First-principles data

According to LDA, zinc-blende ZnS [F-43m] (-1.5% uniaxial strain along [001]) has a reciprocal of the direction-averaged inverse hole effective mass of 0.390 mₑ, an E_strain of 0.876 meV/atom and a σ (uniaxial, tension positive) of -0.914 GPa. In the lab, unstrained ZnS (zincblende, F-43m) shows a hole mass of 0.59 m_e (300 K).
At the PET-OMat-S (machine-learned potential) level, Al4PN3 [R3m] shows a mean atomic volume of 13 Å³ per atom.
At the SevenNet-l3i5 (machine-learned potential) level, PtRu5 [R32] shows a mean atomic volume of 14 Å³ per atom.
At the PBEsol level, PdRu [P4/mmm] shows an isotropic aggregate V_S of 3.208 km s⁻¹ and a Debye characteristic temperature from elastic data of 443.6 K.
According to PBEsol, antifluorite Li2S (remark: without LO-TO splitting) has a maximum zone-center phonon frequency (no LO-TO splitting) of 385 1/cm. When it is measured, the highest zone-centre phonon is 373 cm⁻¹ (powder, Raman spectroscopy).
At the LDA level, GaBP2 [P3m1] (+2.4% biaxial strain in the (0001) plane) shows a theoretical VBM–CBM gap of 0.4 eV.
At the LDA level, zinc-blende InP [F-43m] (-1% biaxial strain in the (111) plane) shows a mean atomic volume of 25 Å³ per atom. When unstrained InP (F-43m) is measured, the volume is 25.27 Å³/atom (diffraction).
At the GW (G0W0@PBE) level, AlBP2 [P-4m2] (-2.25% biaxial strain in the (110) plane) (remark: doubtful: the step to a band edge, which was taken from another method's bands, may not hold here) shows a theoretical VBM–CBM gap of 1.1 eV.